CdHgSbF (P$\bar{6}$m2, no. 187)
functional: PBE+D3
volume per atom: 27.4 Å3/atom

CsAuAgCl$_{3}$ (Ama2, no. 40)
functional: PBE+D4
volume per atom: 30.0 Å3/atom

B1 SrS
functional: PET-MAD-S 1.6 (machine-learned potential)
volume per atom: 27.7 Å3/atom
measured: volume 27.14 Å³/atom (diffraction)

WCo$_{3}$PtNi$_{3}$ (P$\bar{4}$m2, no. 115)
functional: CHGNet 0.3.0 (machine-learned potential)
volume per atom: 11.9 Å3/atom

MoN (P6$_{3}$/mmc, no. 194)
functional: r²SCAN
volume per atom: 10.0 Å3/atom
measured: MoN (P63mc): volume 10.01 Å³/atom (diffraction)

Hg$_{2}$SSe (P$\bar{4}$m2, no. 115)
functional: GGA-PBE
volume per atom: 28.9 Å3/atom

TaVN$_{2}$ (P$\bar{6}$, no. 174)
functional: PET-OMat-S (machine-learned potential)
volume per atom: 10.6 Å3/atom

Ni$_{3}$Si (Pm$\bar{3}$m, no. 221)
functional: LAK
volume per atom: 10.8 Å3/atom

GeSb$_{2}$Te$_{4}$ (I$\bar{4}$m2, no. 119), at 2 GPa
functional: r²SCAN
volume per atom: 30.5 Å3/atom

NbWMo2S8 (Pmm2), +2.4% uniaxial strain along [100]
functional: GFN1-xTB (tight binding)
volume per atom: 17.4 Å3/atom

HfSnTe2Se2 (C2)
functional: GGA-PBE
volume per atom: 38.4 Å3/atom

MgZnO2 (P3m1), -1.5% uniaxial strain along [0001]
functional: rigid-ion Morse (force field)
volume per atom: 11.8 Å3/atom

ThAu$_{2}$ (P6/mmm, no. 191), at 4.5 GPa
functional: r2SCAN+SOC
volume per atom: 21.8 Å3/atom
measured: ThAu2 (P6/mmm) at ambient pressure: volume 22.25 Å³/atom (diffraction)

HfSnTe4 (P-3m1)
functional: PBE+D3(BJ)
volume per atom: 30.2 Å3/atom

tetragonal HfO$_{2}$, at 2.5 GPa
functional: GGA-PBE
volume per atom: 11.1 Å3/atom
measured: HfO2 (P21/c) at ambient pressure: volume 11.53 Å³/atom (diffraction)

La$_{2}$CoIn$_{5}$Ga$_{5}$ (I$\bar{4}$m2, no. 119), -1% biaxial strain in the (100) plane
functional: PET-OMat-S (machine-learned potential)
volume per atom: 23.6 Å3/atom

Fe (I4/mmm, no. 139)
functional: r2SCAN+rVV10
volume per atom: 11.3 Å3/atom
measured: Fe (Im-3m): volume 11.78 Å³/atom (298 K, diffraction)

Ba$_{3}$SrMo$_{4}$O$_{16}$ (P1, no. 1)
functional: GGA-PBEsol
volume per atom: 15.9 Å3/atom

WSO$_{6}$ (P4mm, no. 99)
functional: GGA-PBE
volume per atom: 12.9 Å3/atom

SiGe (P$\bar{6}$m2, no. 187), +1.6% biaxial strain in the (0001) plane
functional: MACE-MPA-0 (machine-learned potential)
volume per atom: 22.4 Å3/atom

BaSrTi2O6 (P4/mmm), +0.75% uniaxial strain along [001]
functional: GGA-PBE
volume per atom: 12.7 Å3/atom

Ta2Se5 (C2/m)
functional: SevenNet-0 (machine-learned potential)
remark: doubtful: it relaxed to a cell whose proportions differ from the given one's by over 8%
volume per atom: 35.5 Å3/atom

GeSb$_{2}$Se$_{2}$Te$_{2}$ (Imm2, no. 44)
functional: SevenNet-l3i5 (machine-learned potential)
volume per atom: 30.0 Å3/atom

ZrPt$_{7}$Si$_{5}$Ge$_{3}$ (Pm, no. 6)
functional: PET-OMat-S (machine-learned potential)
volume per atom: 16.5 Å3/atom

SnGeSiN$_{4}$ (Pm, no. 6)
functional: GGA-PBEsol
volume per atom: 12.9 Å3/atom

L10 CoPt (P4/mmm), spins alternating (001) planes
functional: GGA-PBEsol
volume per atom: 12.9 Å3/atom
measured: CoPt (P4/mmm): volume 13.34 Å³/atom (diffraction)

Sn$_{4}$SeTe$_{3}$ (P4/mmm, no. 123), -1.5% biaxial strain in the (001) plane
functional: GGA-PBE
volume per atom: 31.1 Å3/atom

In7AlP2As6 (Pm), at 2 GPa
functional: PET-OMat-S (machine-learned potential)
volume per atom: 27.0 Å3/atom

In$_{6}$Se$_{5}$S (Cm, no. 8)
functional: PET-OMat-S+D3(BJ) (machine-learned potential)
volume per atom: 28.8 Å3/atom

Pd2Ir2GeSi (P-6m2)
functional: PET-OMat-S (machine-learned potential)
volume per atom: 14.5 Å3/atom

Ruddlesden-Popper Sr$_{2}$ZrO$_{4}$ (I4/mmm, no. 139)
functional: SevenNet-l3i5 (machine-learned potential)
volume per atom: 16.0 Å3/atom

antifluorite Na$_{2}$Se (Fm$\bar{3}$m, no. 225), +2% uniaxial strain along [001]
functional: GGA-PBE
volume per atom: 26.9 Å3/atom
measured: unstrained Na2Se (Fm-3m): volume 26.31 Å³/atom (diffraction)